Compound & Symmetry & Case & expt. & Method & Remark & Result \\
\hline
TaNbN2 & Amm2 & +1% uniaxial strain along [100] & - & r²SCAN & - & electronic density of states near the Fermi level (within about 0.4 eV) 0.155 states/eV per atom; strain energy per atom 1.796 meV atom⁻¹; axial stress under uniaxial loading (tensile positive) 6.145 GPa \\
VMn3O8 & Pmmm & +0.5% biaxial strain in the (010) plane & - & MACE-MPA-0 (machine-learned potential) & - & strain energy per atom 0.483 meV atom⁻¹; average in-plane stress (σ$_{xx}$ + σ$_{yy}$)/2 (tensile > 0) 1.523 GPa \\
monoclinic lithium silver chloride LiAg$_{3}$Cl$_{4}$ & #12 & - & - & GGA-PBE & - & distance from lithium to the closest atom in its first coordination shell 2.654 angstrom; longest Li–neighbour distance in the first coordination sphere 2.680 angstrom \\
3R-WS2 & R3m & -3% biaxial strain in the (0001) plane & unstrained WS2 (R3m): volume = 17.74 Å³/atom (diffraction) & PBE+D3(BJ) & - & V/N 16.6 Å³ per atom \\
body-centered tetragonal ZnO & - & - & ZnO (wurtzite, P63mc): electronic permittivity = 3.75 & GGA-PBE & doubtful & average high-frequency dielectric constant 5.210 \\
trigonal indium gallium aluminum nitride InGa$_{2}$Al$_{3}$N$_{6}$ & #156 & -0.8% (10$\bar{1}$0) biaxial strain & - & r²SCAN & - & wavenumber of the lowest-lying optical phonon at the Brillouin zone centre (negative if imaginary) 69.36 cm^-1; average high-frequency dielectric constant 5.029; directionally averaged long-wavelength refractive index 2.243 \\
K4ZnHgCl8 & Pm & - & - & r²SCAN & - & mean first-shell distance ⟨R⟩ for the K site 3.442 angstrom \\
Si3Sn & P-4m2 & - & - & r²SCAN & - & G$_{VRH}$ 51.87 GPa; E$_{VRH}$ 127.6 GPa; single-crystal elastic constant C11 154.9 GPa; single-crystal elastic constant C12 28.34 GPa; single-crystal elastic constant C13 52.21 GPa \\